Relaxed structures from a DFT study of interstitial Co in ZnInGaO4 (R3m)

They can include metastable forms and reference structures, such as a clean host or a free molecule. Learned potentials proposed many of the starting structures, and made any amorphous part.

A periodic cell (CoGa9In9O36Zn9, charge +3, net moment 4 μB), relaxed in DD-RSH-CAM with forces of up to 0.29 eV/Å left:
64
Lattice="-4.966 -8.6013 0 4.966 -8.6013 0 -1.6553 -4.7785 8.5883" pbc="T T T"
Zn -0.233 -11.642 0.145
Zn 1.689 -8.311 0.146
Zn -1.429 -2.998 0.226
O 1.648 -12.28 0.426
O 0.203 -9.673 0.366
O 3.183 -9.622 0.426
O -0.008 -15.286 0.531
O -3.308 -9.567 0.518
O -1.645 -6.687 0.518
O -1.799 -12.498 0.613
O 1.647 -6.527 0.613
O 0.129 -3.897 0.634
O -0.029 -17.235 2.434
O 1.67 -14.292 2.434
O -0.018 -11.485 2.391
O 3.323 -11.475 2.425
O -1.586 -8.64 2.368
O 1.662 -8.576 2.392
Ga 0.002 -15.291 2.474
Ga 1.65 -12.401 2.512
Ga -3.289 -9.558 2.47
Ga 0.042 -9.58 2.49
Ga 3.289 -9.562 2.512
Ga -1.643 -6.706 2.47
O -1.651 -14.337 2.598
Ga -1.692 -12.433 2.57
O -3.304 -11.447 2.589
Ga 1.646 -6.652 2.57
O -0.014 -5.749 2.59
Ga 0.044 -3.847 2.596
O -1.7 -18.155 4.45
O 0.035 -15.31 4.422
O 1.631 -12.386 4.449
O 0.049 -9.585 4.412
O -3.268 -9.49 4.448
O -1.692 -6.759 4.448
O -3.314 -15.349 4.498
O -4.979 -12.416 4.498
O -1.606 -12.391 4.498
In -0.009 -17.244 5.379
In -1.685 -14.317 5.394
In 1.688 -14.305 5.38
In -1.587 -8.639 5.433
In -3.314 -11.455 5.535
In 0.01 -11.45 5.526
In 1.645 -8.618 5.526
In -0.012 -5.736 5.535
In 3.317 -11.471 5.565
O -3.299 -13.385 6.538
O -4.964 -10.471 6.543
O -1.689 -4.799 6.543
O -1.643 -10.48 6.551
O 1.646 -10.506 6.574
O -0.02 -7.67 6.551
O -1.5 -16.147 6.666
O -0.007 -13.561 6.666
O 1.386 -16.09 6.757
Co 0.009 -15.295 7.674
Zn -3.297 -13.387 8.515
Zn -4.961 -10.493 8.536
Zn -1.674 -10.507 8.526
Zn 1.664 -10.517 8.547
Zn -0.014 -7.632 8.526
Zn -1.67 -4.792 8.536

A periodic cell (CoGa9In9O36Zn9, charge +2, net moment 3 μB), relaxed in DD-RSH-CAM with forces of up to 0.14 eV/Å left:
64
Lattice="-4.966 -8.6013 0 4.966 -8.6013 0 -1.6553 -4.7785 8.5883" pbc="T T T"
Zn -0.203 -11.588 0.14
Zn 1.656 -8.364 0.141
Zn -1.438 -2.993 0.125
O -0.005 -15.288 0.539
O 1.663 -12.333 0.458
O -3.313 -9.569 0.526
O 0.086 -9.606 0.455
O 3.234 -9.61 0.457
O -1.646 -6.682 0.526
O -1.764 -12.493 0.602
O 1.662 -6.56 0.602
O 0.113 -3.888 0.616
O -0.016 -11.48 2.413
O 3.329 -11.478 2.446
O -1.626 -8.617 2.416
O 1.658 -8.58 2.413
O -0.021 -17.225 2.454
Ga 0.005 -15.293 2.486
O 1.665 -14.304 2.455
Ga 1.658 -12.406 2.494
Ga -3.3 -9.559 2.483
Ga 0.012 -9.563 2.501
Ga 3.297 -9.566 2.494
Ga -1.647 -6.696 2.483
O -1.648 -14.339 2.585
Ga -1.684 -12.437 2.558
O -3.302 -11.457 2.557
Ga 1.653 -6.657 2.559
O -0.004 -5.746 2.557
Ga 0.036 -3.842 2.574
O -1.695 -18.154 4.442
O 0.025 -15.305 4.439
O 1.633 -12.39 4.442
O 0.008 -9.561 4.43
O -3.287 -9.528 4.445
O -1.667 -6.723 4.445
O -3.314 -15.332 4.487
O -4.974 -12.419 4.484
O -1.621 -12.399 4.487
In -0.006 -17.246 5.406
In -1.681 -14.32 5.419
In 1.692 -14.307 5.405
In -3.315 -11.46 5.533
In 0.006 -11.453 5.522
In 3.308 -11.465 5.536
In -1.656 -8.599 5.502
In 1.645 -8.612 5.521
In -0.008 -5.733 5.534
O -3.303 -13.382 6.544
O -4.973 -10.49 6.545
O -1.676 -4.781 6.545
O -1.548 -16.19 6.642
O 0.005 -13.497 6.641
O -1.646 -10.495 6.559
O 1.645 -10.504 6.568
O -0.009 -7.659 6.559
O -3.407 -7.588 6.65
Co 0.012 -15.296 7.634
Zn -3.299 -13.387 8.534
Zn -4.962 -10.502 8.532
Zn -1.663 -10.515 8.538
Zn 1.67 -10.52 8.541
Zn -0.002 -7.638 8.538
Zn -1.664 -4.788 8.532

A periodic cell (CoGa9In9O36Zn9, charge +1, net moment 2 μB), relaxed in DD-RSH-CAM:
64
Lattice="-4.966 -8.6013 0 4.966 -8.6013 0 -1.6553 -4.7785 8.5883" pbc="T T T"
Zn -0.131 -11.54 0.12
Zn 1.666 -8.429 0.124
Zn -1.486 -2.949 0.116
O 1.674 -12.402 0.522
O -3.297 -9.557 0.549
O 0.025 -9.557 0.524
O 3.316 -9.561 0.523
O -1.634 -6.678 0.548
O 0.01 -15.283 0.559
O -1.716 -12.467 0.597
O 1.675 -6.592 0.598
O 0.097 -3.864 0.604
O 0.006 -11.47 2.444
O 1.674 -8.581 2.442
O 0.015 -17.202 2.499
Ga 0.021 -15.287 2.514
O 1.677 -14.322 2.495
Ga 1.674 -12.416 2.507
O -3.288 -11.453 2.545
O 3.343 -11.47 2.452
Ga -3.288 -9.551 2.51
Ga 3.329 -9.552 2.506
Ga 0.016 -9.55 2.516
O -1.63 -8.599 2.481
Ga -1.635 -6.688 2.51
O 0.012 -5.737 2.547
O -1.63 -14.334 2.566
Ga -1.658 -12.428 2.554
Ga 1.671 -6.66 2.555
Ga 0.043 -3.832 2.561
O -1.659 -18.156 4.448
O 1.666 -12.398 4.449
O 0.029 -9.557 4.45
O -3.297 -15.306 4.483
O 0.03 -15.292 4.472
O -4.954 -12.414 4.479
O -1.622 -12.404 4.482
O -3.282 -9.541 4.465
O -1.642 -6.699 4.465
In 0.016 -17.226 5.464
In -1.657 -14.317 5.472
In 1.697 -14.313 5.466
In -3.295 -11.456 5.533
In 0.021 -11.455 5.533
In 3.324 -11.459 5.532
In -1.636 -8.597 5.519
In 1.669 -8.601 5.534
In 0.012 -5.729 5.531
O -1.629 -16.237 6.606
O -3.295 -13.372 6.562
O 0.02 -13.382 6.608
O -4.956 -10.499 6.563
O -1.635 -10.499 6.575
O 1.668 -10.504 6.578
O -3.302 -7.633 6.611
O 0.012 -7.644 6.574
O -1.648 -4.769 6.563
Co 0.023 -15.288 7.606
Zn -3.285 -19.114 8.554
Zn -4.951 -16.232 8.553
Zn -3.298 -13.372 8.55
Zn -4.95 -10.505 8.553
Zn -1.647 -10.51 8.553
Zn -1.64 -4.773 8.551

A periodic cell (CoGa9In9O36Zn9, charge +3, net moment 2 μB), relaxed in DD-RSH-CAM with forces of up to 0.13 eV/Å left:
64
Lattice="-4.966 -8.6013 0 4.966 -8.6013 0 -1.6553 -4.7785 8.5883" pbc="T T T"
Zn 1.7 -8.285 0.143
Zn -0.196 -11.67 0.175
Zn -1.48 -3.003 0.196
O 0.231 -9.678 0.264
O 3.169 -9.618 0.444
O 1.648 -12.36 0.501
O -3.308 -9.561 0.535
O -1.643 -6.701 0.541
O -0.01 -15.297 0.557
O -1.79 -12.489 0.633
O 1.647 -6.513 0.641
O 0.097 -3.879 0.643
O -0.015 -11.461 2.406
O -1.562 -8.661 2.377
O 1.639 -8.585 2.409
O -0.03 -17.241 2.453
Ga -0.001 -15.298 2.5
O 1.674 -14.325 2.486
Ga 1.657 -12.422 2.525
O 3.32 -11.467 2.453
Ga -3.294 -9.562 2.485
Ga 3.286 -9.565 2.529
Ga -1.638 -6.713 2.491
O -1.654 -14.332 2.613
Ga -1.694 -12.426 2.586
O -3.311 -11.447 2.595
Ga 0.049 -9.586 2.59
Ga 1.644 -6.648 2.593
O -0.017 -5.746 2.607
Ga 0.029 -3.838 2.603
O 0.018 -15.306 4.446
O -1.699 -18.137 4.474
O -3.306 -15.356 4.521
O -4.978 -12.416 4.509
O -1.606 -12.38 4.507
O 1.632 -12.386 4.46
O 0.06 -9.595 4.472
O -3.26 -9.481 4.467
O -1.685 -6.776 4.476
In 0 -17.236 5.419
In -1.677 -14.307 5.408
In 1.684 -14.309 5.397
In -3.311 -11.453 5.541
In -1.571 -8.651 5.459
In -0.009 -5.739 5.545
In 0.018 -11.473 5.579
In 3.316 -11.468 5.564
In 1.657 -8.618 5.569
O -3.297 -13.384 6.544
O -4.959 -10.482 6.556
O -1.648 -10.482 6.576
O 1.663 -10.505 6.604
O -0.011 -7.667 6.577
O -1.682 -4.799 6.553
O -1.471 -16.147 6.698
O 0.013 -13.494 6.656
O 1.324 -16.052 6.775
Co -0.053 -15.233 7.722
Zn -3.3 -13.39 8.516
Zn -4.959 -10.525 8.542
Zn -1.667 -4.795 8.537
Zn -3.296 -19.114 8.576
Zn -1.68 -10.497 8.553
Zn -0.02 -7.635 8.556

A periodic cell (CoGa9In9O36Zn9, charge +3, net moment 4 μB), relaxed in DD-RSH-CAM with forces of up to 0.17 eV/Å left:
64
Lattice="-4.966 -8.6013 0 4.966 -8.6013 0 -1.6553 -4.7785 8.5883" pbc="T T T"
Zn -0.232 -11.666 0.129
Zn 1.708 -8.3 0.132
Zn -1.481 -2.971 0.194
O 0.236 -9.693 0.27
O 1.627 -12.322 0.445
O 3.204 -9.586 0.442
O -0.02 -15.281 0.529
O -3.316 -9.557 0.51
O -1.658 -6.687 0.51
O -1.812 -12.491 0.607
O 1.635 -6.519 0.608
O 0.087 -3.873 0.617
O -1.577 -8.647 2.34
O -0.028 -17.224 2.447
O 1.66 -14.302 2.449
O -0.032 -11.46 2.386
O 3.304 -11.464 2.422
O 1.632 -8.576 2.386
Ga -0.01 -15.286 2.471
Ga 1.638 -12.406 2.495
Ga -3.3 -9.554 2.461
Ga 0.036 -9.577 2.544
Ga 3.285 -9.551 2.496
Ga -1.653 -6.701 2.461
O -1.667 -14.328 2.592
Ga -1.708 -12.422 2.559
O -3.322 -11.441 2.571
Ga 1.628 -6.644 2.56
O -0.03 -5.738 2.571
Ga 0.019 -3.834 2.579
O -1.716 -18.142 4.438
O 0.014 -15.299 4.421
O 1.612 -12.38 4.437
O 0.039 -9.579 4.434
O -3.267 -9.48 4.441
O -1.7 -6.766 4.441
O -3.333 -15.346 4.484
O -4.989 -12.411 4.483
O -1.619 -12.377 4.484
In -0.017 -17.237 5.371
In -1.702 -14.308 5.366
In 1.678 -14.304 5.37
In -1.595 -8.636 5.444
In 0.001 -11.452 5.534
In 3.301 -11.462 5.536
In -3.324 -11.448 5.522
In 1.642 -8.61 5.534
In -0.024 -5.732 5.523
O -3.308 -13.38 6.524
O -4.975 -10.472 6.525
O -1.657 -10.479 6.549
O -0.028 -7.66 6.549
O -1.695 -4.79 6.525
O -1.528 -16.159 6.639
O -0.011 -13.531 6.639
O 1.642 -10.504 6.57
O 1.341 -16.065 6.752
Co -0.068 -15.248 7.651
Zn -3.302 -13.386 8.502
Zn -4.971 -10.507 8.511
Zn -1.69 -10.491 8.528
Zn 1.653 -10.511 8.542
Zn -0.036 -7.627 8.528
Zn -1.665 -4.779 8.511

A periodic cell (CoGa9In9O36Zn9, charge +4, net moment 1 μB), relaxed in DD-RSH-CAM with forces of up to 0.14 eV/Å left:
64
Lattice="-4.966 -8.6013 0 4.966 -8.6013 0 -1.6553 -4.7785 8.5883" pbc="T T T"
Zn -0.019 -17.154 0.037
Zn 0.018 -11.437 0.022
Zn 3.294 -11.43 0.007
Zn -3.283 -11.441 0.054
Zn 1.801 -8.81 0.128
Zn -1.823 -8.715 0.248
O 1.571 -6.673 0.246
Co -0.103 -5.513 0.296
O -1.531 -6.701 0.538
O 0.01 -15.257 0.621
O -1.639 -12.378 0.635
O 1.67 -12.395 0.599
O 0.002 -9.482 0.569
O 0.007 -3.749 0.632
O -3.428 -9.587 0.674
O 3.396 -9.582 0.687
O 0.078 -5.712 2.261
O 1.647 -8.464 2.444
O -1.73 -14.326 2.523
O 1.703 -14.334 2.486
Ga 1.68 -12.408 2.543
O -1.677 -8.583 2.481
O 0.005 -17.156 2.647
Ga 0.012 -15.263 2.56
Ga -1.653 -12.375 2.576
O -3.316 -11.439 2.639
O 0.019 -11.413 2.6
O 3.322 -11.44 2.592
Ga -3.347 -9.53 2.632
Ga -0.003 -9.503 2.582
Ga 3.337 -9.52 2.633
Ga -1.661 -6.694 2.612
Ga -0.002 -3.738 2.634
Ga 1.66 -6.646 2.844
O -1.715 -18.109 4.539
O 0.015 -15.205 4.508
O -4.986 -12.5 4.526
O 1.675 -12.448 4.503
O -0.028 -9.481 4.541
O -1.576 -6.651 4.496
O -1.665 -12.361 4.57
O -3.257 -9.508 4.574
O -3.382 -15.228 4.651
In 0.074 -11.421 5.395
In -1.638 -14.354 5.514
In 1.686 -14.319 5.539
In -3.413 -11.417 5.453
In -0.011 -17.161 5.581
In 3.295 -11.442 5.582
In -1.659 -8.536 5.633
In 1.644 -8.579 5.687
In -0.038 -5.698 5.732
O -1.648 -16.201 6.63
O -4.985 -10.493 6.596
O 1.61 -10.513 6.625
O -3.319 -7.572 6.618
O -3.248 -13.277 6.725
O -0.13 -13.258 6.706
O -0.023 -7.62 6.683
O -1.7 -4.74 6.65
O -1.738 -10.468 6.98
Zn -1.711 -12.389 7.533
Zn 0 -19.081 8.587
Zn -3.182 -19.011 8.582

A periodic cell (CoGa9In9O36Zn9, charge +4, net moment 5 μB), relaxed in DD-RSH-CAM with forces of up to 0.15 eV/Å left:
64
Lattice="-4.966 -8.6013 0 4.966 -8.6013 0 -1.6553 -4.7785 8.5883" pbc="T T T"
Zn -0.022 -17.153 0.041
Zn 0.016 -11.424 0.035
Zn -3.275 -11.425 0.059
Zn 1.799 -8.787 0.146
O 1.514 -6.585 0.218
Co -0.086 -5.495 0.248
Zn -1.825 -8.691 0.254
O -1.515 -6.647 0.516
O 0.017 -15.254 0.619
O -1.644 -12.375 0.639
O 1.664 -12.387 0.608
O -0.001 -9.463 0.568
O -0.008 -3.772 0.617
O -3.424 -9.58 0.673
O 3.391 -9.583 0.687
O 1.655 -8.462 2.435
O 0.089 -5.73 2.361
O -1.734 -14.347 2.51
O 1.706 -14.332 2.492
O -1.677 -8.56 2.466
O -0.002 -17.156 2.635
Ga 0.015 -15.265 2.563
Ga -1.66 -12.39 2.579
Ga 1.676 -12.404 2.551
O -3.328 -11.445 2.625
O 0.009 -11.408 2.588
O 3.331 -11.449 2.595
Ga -3.351 -9.526 2.626
Ga -0.003 -9.494 2.579
Ga 3.336 -9.526 2.637
Ga -1.644 -6.673 2.629
Ga -0.002 -3.761 2.668
Ga 1.658 -6.657 2.88
O -1.712 -18.112 4.541
O 0.021 -15.213 4.512
O -1.662 -12.405 4.547
O 1.657 -12.441 4.507
O -0.017 -9.469 4.521
O -1.586 -6.649 4.516
O -4.984 -12.489 4.556
O -3.264 -9.502 4.554
O -3.368 -15.25 4.686
In 0.051 -11.407 5.402
In -1.628 -14.37 5.527
In 1.684 -14.313 5.546
In -3.385 -11.412 5.453
In -0.01 -17.167 5.582
In 3.283 -11.445 5.589
In -1.652 -8.546 5.611
In 1.644 -8.594 5.701
In -0.038 -5.705 5.743
O -1.641 -16.214 6.645
O -4.979 -10.493 6.596
O 1.611 -10.513 6.637
O -3.312 -7.588 6.619
O -3.258 -13.294 6.739
O -0.119 -13.268 6.725
O -0.031 -7.637 6.696
O -1.699 -4.744 6.659
O -1.698 -10.556 6.804
Zn -1.715 -12.415 7.504
Zn -0.009 -19.061 8.581
Zn -3.162 -18.997 8.581
Zn 1.614 -16.196 8.587

A periodic cell (CoGa9In9O36Zn9, charge +4, net moment 5 μB), relaxed in HSE06 with forces of up to 0.22 eV/Å left:
64
Lattice="-4.966 -8.6013 0 4.966 -8.6013 0 -1.6553 -4.7785 8.5883" pbc="T T T"
Zn -0.025 -17.143 0.042
Zn 0.017 -11.427 0.03
Zn -3.267 -11.434 0.06
Zn 1.806 -8.792 0.146
Zn -1.826 -8.69 0.24
Co -0.026 -5.52 0.242
O 1.517 -6.582 0.251
O -1.51 -6.63 0.505
O 0.015 -15.247 0.607
O -1.639 -12.378 0.627
O 1.661 -12.389 0.599
O -0.002 -9.473 0.561
O 0.002 -3.779 0.602
O -3.428 -9.582 0.659
O 3.401 -9.595 0.679
O 1.66 -8.471 2.425
O 0.071 -5.724 2.381
O -1.732 -14.346 2.501
O 1.705 -14.331 2.488
Ga 1.672 -12.404 2.55
O -1.68 -8.552 2.455
O -0.006 -17.152 2.632
Ga 0.013 -15.26 2.558
Ga -1.658 -12.39 2.573
O 3.333 -11.455 2.594
O -3.333 -11.45 2.619
O 0.009 -11.406 2.585
Ga -3.354 -9.526 2.618
Ga -0.003 -9.494 2.575
Ga 3.335 -9.53 2.636
Ga -1.645 -6.665 2.643
Ga -0.006 -3.773 2.678
Ga 1.657 -6.66 2.858
O -1.717 -18.114 4.545
O 0.02 -15.211 4.51
O -1.664 -12.409 4.54
O 1.658 -12.439 4.507
O -3.268 -9.497 4.546
O -0.017 -9.46 4.517
O -1.59 -6.648 4.53
O -4.986 -12.492 4.571
O -3.376 -15.246 4.677
In 0.046 -11.402 5.404
In -1.635 -14.364 5.523
In -3.382 -11.411 5.458
In -0.012 -17.162 5.583
In 1.679 -14.307 5.558
In 3.279 -11.445 5.596
In -1.657 -8.544 5.618
In 1.64 -8.587 5.701
In -0.038 -5.704 5.759
O -4.98 -10.489 6.607
O 1.599 -10.514 6.647
O -3.318 -7.588 6.631
O -1.646 -16.207 6.65
O -3.253 -13.292 6.749
O -0.099 -13.273 6.727
O -0.03 -7.636 6.708
O -1.705 -4.737 6.675
O -1.703 -10.55 6.774
Zn -1.692 -12.407 7.534
Zn -0.007 -19.06 8.577
Zn -3.189 -19.01 8.585
Zn 1.614 -16.211 8.586

A periodic cell (CoGa9In9O36Zn9, charge +4, net moment 3 μB), relaxed in DD-RSH-CAM with forces of up to 0.13 eV/Å left:
64
Lattice="-4.966 -8.6013 0 4.966 -8.6013 0 -1.6553 -4.7785 8.5883" pbc="T T T"
Zn -0.015 -17.154 0.042
Zn 1.626 -14.287 0.018
Zn -3.286 -11.439 0.02
Zn 3.277 -11.419 0.015
Zn -1.86 -8.67 0.244
Zn 1.85 -8.65 0.25
O -0.002 -9.422 0.534
O -1.501 -6.67 0.511
Co 0.001 -5.539 0.456
O -0.033 -15.256 0.6
O -1.655 -12.381 0.618
O 1.638 -12.369 0.582
O 1.547 -6.642 0.577
O 0.005 -3.774 0.631
O -3.422 -9.598 0.68
O 3.406 -9.577 0.682
O 1.691 -14.333 2.421
O -0.009 -5.678 2.445
Ga -1.657 -12.385 2.546
Ga 1.679 -12.409 2.512
O -1.681 -8.561 2.487
O 1.664 -8.571 2.513
O 0.006 -17.158 2.649
Ga 0.011 -15.26 2.554
O -1.675 -14.307 2.588
O 0.013 -11.406 2.606
O 3.318 -11.445 2.555
Ga -3.352 -9.534 2.63
Ga -0.008 -9.502 2.567
Ga 3.347 -9.545 2.65
Ga -1.678 -6.668 2.636
Ga 1.67 -6.673 2.64
O -3.338 -11.452 2.658
Ga -0.03 -3.742 2.676
O -3.384 -15.247 4.536
O 0.055 -15.216 4.517
O 1.726 -12.478 4.468
O -1.659 -12.353 4.543
O -0.061 -9.497 4.538
O -1.63 -6.621 4.513
O -1.672 -18.15 4.565
O -5.026 -12.474 4.556
O -3.246 -9.524 4.574
In 0.121 -11.467 5.282
In -1.652 -14.363 5.422
In -3.415 -11.457 5.387
In -1.659 -8.475 5.543
In -0.002 -17.161 5.596
In 1.666 -14.303 5.611
In 3.298 -11.442 5.645
In 1.645 -8.574 5.622
In -0.017 -5.709 5.674
O -1.665 -16.185 6.595
O -4.921 -10.496 6.615
O 1.572 -10.51 6.593
O -3.301 -7.601 6.631
O -0.02 -7.619 6.648
O -3.227 -13.265 6.687
O -0.101 -13.224 6.676
O -1.674 -4.75 6.661
O -1.702 -10.492 6.975
Zn -1.663 -12.507 7.602
Zn -3.31 -19.067 8.58
Zn -1.659 -16.186 8.571
